Calculated properties

Calculations on Cu10InSn (C2/m) with DFT-PBEsol (remark: doubtful: it relaxed to a cell whose proportions differ from the given one's by over 8%) yield a V/N of 13 Å³ per atom.
With PET-OMat-S (machine-learned potential), we obtain for Ag1 Cu1 In2 Se4 (I-42m) a V/N of 27 Å³ per atom.
With DFT (r2SCAN), we obtain for Ni5 Tl1 (Cmmm) a V/N of 12 Å³ per atom.
Calculations on Fe2 N1 Ni1 Zn1 (P4/mmm) with MACE-MPA-0 (machine-learned potential) yield a V/N of 11 Å³ per atom.
Calculations on Be2Zn3STe4 (R3m) with DFT-PBEsol yield a V/N of 24 Å³ per atom.
Calculations on Hg2 Mg1 Se4 Zn1 (R3m) with DFT (r2SCAN) yield a V/N of 27 Å³ per atom.
With DFT (LDA), we obtain for Hg4 S1 Se1 Te2 (P3m1) a V/N of 30 Å³ per atom.
With optPBE-vdW, we obtain for In2 La1 O6 Sc1 (R-3) a V/N of 16 Å³ per atom.
With PET-OMAD-S (machine-learned potential), we obtain for Ga3AlSb4 (P-43m) (at 2 GPa) a V/N of 28 Å³ per atom.
With WC, we obtain for Au2 I1 K3 (P4/mmm) a V/N of 32 Å³ per atom.
Calculations on Mg4 S3 Se3 Zn2 (P3m1) with MACE-MPA-0 (machine-learned potential) yield a V/N of 24 Å³ per atom.
With PET-OMat-S (machine-learned potential), we obtain for Bi1 Sb3 Sc4 Se4 (I4mm) a V/N of 25 Å³ per atom.
With DFT (r2SCAN), we obtain for I4 In1 K2 Na1 (P2/m) (+0.75% [010] uniaxial strain) a V/N of 42 Å³ per atom.
Calculations on As2 Cd2 Ge2 P2 Pb1 Sn1 (P1) with vdW-DF2 yield a V/N of 28 Å³ per atom.
With OFR2, we obtain for Cu3 N1 (Pm-3m) (-1.5% [111] uniaxial strain) a V/N of 13 Å³ per atom. When unstrained Cu3 N1 (Pm-3m) is measured, the volume is 13.87 Å³/atom (diffraction).
Calculations on Cd1 Mg1 S1 Se1 (P3m1) ((0001) plane strained biaxially by -1.5%) with DFT (LDA) yield a V/N of 24 Å³ per atom.